Simulation summary

revTPSS predicts that triclinic ordered LiInSi0.5Ge1.5O6 (P1, No. 1) has a m_e* of 0.35 mₑ.

DFT (PBEsol) gives a 2D slab of ordered GeS0.5Se1.5 (remark: doubtful) a density of states N(E) averaged over approximately E_F ± 0.2 eV of 0.193 states/eV per atom.

GFN1-xTB (tight binding) gives trigonal TiW2NbS8 (P3m1, No. 156) (+2% (0001) biaxial strain, out-of-plane dimension fixed) a density of states N(E) averaged over approximately E_F ± 0.4 eV of 0.497 states/eV per atom, an E_strain of 8.457 meV/atom and an average in-plane normal stress (+ tensile, − compressive) of 3.722 GPa.

DFT (PBE) gives KMnP (P4/nmm) (at 8 GPa) (remark: not the ground state) a density of states N(E) averaged over approximately E_F ± 0.2 eV of 0.488 states/eV per atom, an electron spin polarization in an energy window around E_F of -24.62 % and a maximum spin magnetic moment on a single atom of 1.387 μB. In the lab, KMnP (P4/nmm) at ambient pressure shows an ordered moment of 3.96 μB (powder, for Mn, 12 K, neutron diffraction).

DFT (r2SCAN) predicts that rhombohedral Y2ScGaO6 (R3, No. 146) has a formation energy from the elements of -3.36 eV/atom.

DFT (r2SCAN) gives B2 CoTi (Pm-3m) a density of states N(E) averaged over approximately E_F ± 0.2 eV of 0.595 states/eV per atom, an average v_F of 4.219 10⁵ m/s, an electron spin polarization in an energy window around E_F of 64.98 % and a maximum spin magnetic moment on a single atom of 1.386 μB.

Stillinger-Weber (force field) predicts that hexagonal Hg3Se2Te (P6_3mc, No. 186) (remark: without LO-TO splitting) has a highest phonon wavenumber at q = 0 (without LO–TO splitting) of 210 cm-1.

DFT (r2SCAN) predicts that monoclinic In3GaN3As (Pm, No. 6) has a shortest bond length from As to its first coordination sphere of 2.389 angstrom and a longest As–X distance (X = first-shell neighbor) of 2.509 angstrom.

DFT (LDA) predicts that a 2D slab of AsSc3SeTe5 (remark: doubtful) has an electron affinity χ of 5.12 eV.

rSCAN gives orthorhombic CrTiHfN3 (Imm2, No. 44) (+1% equibiaxial strain in (001)) a net magnetization of 0.36 μB per atom.

DFT (PBE) gives Pt2Ge (Pnma) a volume of 16.0 Å³/atom.

DFT (PBEsol) gives Sr2RhO4 (I4/mmm) (at 5 GPa) a ΔV/V of -3.232 %.

PW91 predicts that hexagonal AlBN2 (P-6m2, No. 187) (under 2 GPa pressure) (remark: doubtful) has a direction-averaged hole mass m_h (harmonic mean) of 1.845 mₑ.

DFT (PBEsol) gives cubic Pr2NiTiO6 (Fm-3m, No. 225) (under 8 GPa pressure) a computed band gap of 0.00 eV.

DFT (PBEsol) predicts that V3Mn3Sn2 (Pm) (+2% uniaxial strain along [010], other dimensions held) (remark: doubtful) has a density of states N(E) averaged over approximately E_F ± 0.2 eV of 0.799 states/eV per atom, an electron spin polarization in an energy window around E_F of 8.02 %, a maximum spin magnetic moment on a single atom of 1.746 μB, an E_strain of 4.661 meV/atom and a σ (uniaxial, tension positive) of 5.237 GPa.

PET-OMat-S (machine-learned potential) predicts that Cu3In4 (I4/mmm) (+1.5% biaxial strain in the (100) plane) has an E_strain of 1.560 meV/atom and an average in-plane normal stress (+ tensile, − compressive) of 0.902 GPa.

SevenNet-0 (machine-learned potential) predicts that tetragonal NaLaZr2O6 (I-42m, No. 121) (-3% equibiaxial strain in (001)) has an E_strain of 20.67 meV/atom and an average in-plane normal stress (+ tensile, − compressive) of -8.164 GPa.

DFT (PBE) gives a 2D slab of ZrSSe a lowest Γ-point phonon frequency excluding acoustic modes (imaginary reported as negative) of 106.8 cm-1.

MACE-MPA-0 (machine-learned potential) predicts that rhombohedral ordered Zn0.5Cd0.5Ga0.5Al1.5O4 (R3m, No. 160) (-0.75% equibiaxial strain in (0001)) (remark: without LO-TO splitting) has a highest phonon wavenumber at q = 0 (without LO–TO splitting) of 769 cm-1.

DFT (PBE) predicts that cubic Co3RhAl4 (Im-3m, No. 229) has a density of states N(E) averaged over approximately E_F ± 0.2 eV of 0.403 states/eV per atom, a G_H of 106.9 GPa, an aggregate Young's modulus Y (VRH) of 268.5 GPa, an elastic stiffness c11 of 288.4 GPa, an elastic stiffness c12 of 130.0 GPa and an elastic stiffness c44 of 130.7 GPa.

DFT (PBE) predicts that trigonal La2YAlO6 (P3m1, No. 156) has a lowest Γ-point phonon frequency excluding acoustic modes (imaginary reported as negative) of -211.9 cm-1, an average high-frequency dielectric constant of 4.835, a static refractive index n(0) averaged over directions of 2.199 and an optical birefringence (extraordinary minus ordinary) of -0.064.

DFT (PBEsol) gives NdYAu2Bi4 (P4mm) a volume of 25.6 Å³/atom.

PET-OMAD-S (machine-learned potential) predicts that trigonal ordered Sn0.2Si0.8C (P3m1, No. 156) has a bulk modulus B_0 of 192 GPa.

PET-OMat-S (machine-learned potential) predicts that tetragonal YRu2Si2 (I4/mmm, No. 139) (under 4 GPa pressure) (remark: without LO-TO splitting) has a highest phonon wavenumber at q = 0 (without LO–TO splitting) of 408 cm-1.

DFT (PBE) gives orthorhombic ScAlPAs (Pmm2, No. 25) a lowest Γ-point phonon frequency excluding acoustic modes (imaginary reported as negative) of 87.92 cm-1.

DFT (PBE) gives tetragonal BaTi2SnS6 (P4/mmm, No. 123) (under 1 GPa pressure) a ΔV/V of -1.290 %.

DFT (PBEsol) gives hexagonal InNbC2 (P6_3mc, No. 186) a formation energy from the elements of 0.57 eV/atom.

PBE+D3(BJ) predicts that trigonal W2MoReSe8 (P3m1, No. 156) (under 8 GPa pressure) has an a-axis lattice constant of 3.186 angstrom, a c-axis lattice parameter of 24.14 angstrom, a volumetric mass density of 10.03 g/cm³, a ⟨d_NN⟩ of 2.503 angstrom, a shortest bond length from Se to its first coordination sphere of 2.495 angstrom and a longest Se–X distance (X = first-shell neighbor) of 2.509 angstrom.

DFT (LDA) predicts that monoclinic SnMgO2 (Cm, No. 8) has a direction-averaged hole mass m_h (harmonic mean) of 0.843 mₑ.

PBEsol+D3 gives trigonal Al6P5As (P3m1, No. 156) a volume of 20.6 Å³/atom.

DFT (PBEsol) predicts that Ta2NbCN2 (Pm) has a formation energy from the elements of -0.99 eV/atom.

HSE06@PBE gives tetragonal BaPt2Se3 (P4_12_12, No. 92) a computed band gap of 1.63 eV.